Calculated properties

Within r²SCAN+D3(BJ), rhombohedral ZrS₂ (R3̄m) is found to have a volume per atom of 22.9 Å³ per atom.
Within r²SCAN+SOC, cubic NbPdCu₄ (F4̄3m) is found to have a volume per atom of 12.9 Å³ per atom.
Within r2SCAN, monoclinic ordered In₁.₅Ga₀.₅NAs (Cm) (under biaxial strain of +0.5% in the (010) plane) is found to have a volume per atom of 20.0 Å³ per atom.
Within r2SCAN, NiAgCu3 (Imm2) (+3% biaxial strain in the (001) plane) is found to have a volume per atom of 12.7 Å³ per atom.
Within r²SCAN+rVV10, tetragonal Cu₄AgAl₅ (P4/mmm) is found to have a volume per atom of 13.6 Å³ per atom.
Within r²SCAN+D3(BJ)-ATM+SOC, rhombohedral KZnSH (R3̄m) is found to have a volume per atom of 19.2 Å³ per atom.
Measurements on unstrained VSi2 (P6422) find a volume of 12.82 Å³/atom (diffraction). Within OFR2, C40 VSi₂ (+2.4% uniaxial deformation along [112̄0]) is found to have a volume per atom of 12.7 Å³ per atom.
Experimentally, KNbO3 (Amm2) has a volume of 12.94 Å³/atom (diffraction). Within r2SCAN, orthorhombic KNbO₃ is found to have a volume per atom of 13.0 Å³ per atom.